Computed values

Q: What does MACE-MPA-0 (machine-learned potential) give for LiPt [P-6m2]?
A: The cell volume per atom is 14 Å³ per atom.
As measured, it has a volume of 13.62 Å³/atom (diffraction).

Q: What does DFT (PBEsol) give for Li2AgNbS4 [P-42m]?
A: The cell volume per atom is 27 Å³ per atom.

Q: What does DFT-LDA give for Hf3TiC4 [R-3m]?
A: The cell volume per atom is 11 Å³ per atom.

Task: estimate the PET-OMAD-S (machine-learned potential) result for HfZrC2 [P4/mmm].
Answer: cell volume per atom 12 Å³ per atom

Q: What does MACE-MPA-0 (machine-learned potential) give for thortveitite-type Cd2V2O7?
A: The cell volume per atom is 15 Å³ per atom.
In the lab, Cd2V2O7 (P-1) shows a volume of 12.79 Å³/atom (296 K, diffraction).

Q: What does PBE+D3(BJ) give for HfZrS6 [Pm]?
A: The cell volume per atom is 20 Å³ per atom.

Task: estimate the SevenNet-l3i5 (machine-learned potential) result for orthorhombic perovskite BaPbO3.
Answer: cell volume per atom 17 Å³ per atom
Experimentally, it has a volume of 15.44 Å³/atom (diffraction).

Task: estimate the DFT (PBEsol) result for inverse Heusler Mn2RuSi [F-43m] (remark: doubtful).
Answer: cell volume per atom 12 Å³ per atom

Q: What does SevenNet-l3i5+D3(BJ) (machine-learned potential) give for ferroelectric LiTaO3 [R3c, #161]?
A: The cell volume per atom is 11 Å³ per atom.
In the lab, it shows a volume of 10.57 Å³/atom (293 K, diffraction).

Task: estimate the DFT (PBE) result for hexagonal Ag2CO3 [P63/mmc, #194].
Answer: cell volume per atom 14 Å³ per atom
As measured, Ag2CO3 (P21/m) has a volume of 12.57 Å³/atom (diffraction).

Task: estimate the MACE-MPA-0 (machine-learned potential) result for tetragonal ZrHfO4 [I41/a, #88].
Answer: cell volume per atom 12 Å³ per atom

Task: estimate the DFT-LDA result for Al4MgZnO8 [F-43m].
Answer: cell volume per atom 9 Å³ per atom

Task: estimate the DFT (PBEsol) result for cubic BaZrO3.
Answer: cell volume per atom 15 Å³ per atom
As measured, it has a volume of 14.73 Å³/atom (diffraction).

Q: What does MACE-MPA-0 (machine-learned potential) give for NiZnS4 [P21/c]?
A: The cell volume per atom is 16 Å³ per atom.

Task: estimate the PET-MAD-S 1.6 (machine-learned potential) result for TiTaAl4 [Amm2].
Answer: cell volume per atom 16 Å³ per atom

Q: What does r2SCAN meta-GGA give for LiNbO3-type MgSiO3?
A: The cell volume per atom is 8 Å³ per atom.
Experimentally, MgSiO3 (Pbca) has a volume of 10.43 Å³/atom (diffraction).

Task: estimate the DFT (PBEsol) result for epsilon-FeSi.
Answer: cell volume per atom 11 Å³ per atom

Task: estimate the DFT (PBE) result for monoclinic ScAlN2 [Cm, #8].
Answer: cell volume per atom 12 Å³ per atom

Task: estimate the DFT (PBEsol) result for monoclinic Fe5Ni2 [C2/m, #12].
Answer: cell volume per atom 11 Å³ per atom

Task: estimate the DFT-LDA result for hexagonal NbWS2Se2 [P-6m2, #187].
Answer: cell volume per atom 19 Å³ per atom

Q: What does rigid-ion Morse (force field) give for orthorhombic Sn2TiSiO8 [Immm, #71]?
A: The cell volume per atom is 11 Å³ per atom.

Q: What does MACE-MPA-0+D3(BJ) (machine-learned potential) give for monoclinic Hf4ZrSe10 [C2/m, #12]?
A: The cell volume per atom is 24 Å³ per atom.

Task: estimate the MACE-MPA-0 (machine-learned potential) result for orthorhombic PtPdGe2 [Pmn21, #31].
Answer: cell volume per atom 17 Å³ per atom

Task: estimate the r2SCAN meta-GGA result for monoclinic Ti2WSi2Ge4 [C2, #5].
Answer: cell volume per atom 15 Å³ per atom

Task: estimate the DFT-LDA result for β-Si3N4.
Answer: cell volume per atom 10 Å³ per atom
In the lab, Si3N4 (P63/m) shows a volume of 10.39 Å³/atom (200 K, diffraction).

Task: estimate the SevenNet-l3i5 (machine-learned potential) result for monoclinic AlInO3 [C2/m, #12].
Answer: cell volume per atom 12 Å³ per atom

Task: estimate the r2SCAN meta-GGA result for c-BN.
Answer: cell volume per atom 6 Å³ per atom
When BN (F-43m) is measured, the volume is 5.91 Å³/atom (diffraction).

Task: estimate the DFT (PBEsol) result for monoclinic BaSrCd4P4 [C2/m, #12].
Answer: cell volume per atom 24 Å³ per atom

Q: What does DFT (PBEsol) give for LuSbO3 [R-3]?
A: The cell volume per atom is 14 Å³ per atom.

Q: What does PET-OMAD-S+D3(BJ) (machine-learned potential) give for zinc-blende CdTe [F-43m]?
A: The cell volume per atom is 33 Å³ per atom.
Measurements on it find a volume of 34.01 Å³/atom (diffraction).

Task: estimate the r2SCAN meta-GGA result for monoclinic MgCd2Hg3S6 [Cm, #8].
Answer: cell volume per atom 25 Å³ per atom

Task: estimate the DFT (PBEsol) result for rhombohedral Zn3NiTiSiO8 [R3m, #160].
Answer: cell volume per atom 10 Å³ per atom